DFT (r2SCAN) run on LiEuCu2Ge2 (P-3m1) finished: elastic shear modulus = 43 GPa, Young modulus = 107 GPa
hybrid DFT (HSE06) run on V4BaO8 (C2/m) finished: heat of formation = -2.75 eV atom⁻¹
DFT (r2SCAN) run on A15 Mo3Ge (Pm-3n), (221) surface finished: E_vac − E_F = 4.17 eV
hybrid DFT (HSE06) run on M-YTaO4 (C2/c) finished: computed minimum direct energy gap = 5.92 eV, computed electronic band gap E_g with SOC included = 5.74 eV, density = 7.56 g/cm3, ΔE vs. competing phases = 6 meV per atom; vs experimental value: band gap = 5.0 eV (transmittance); YTaO4 (phase not stated): density = 7.5 g/cm³ (Nb-activated phosphor)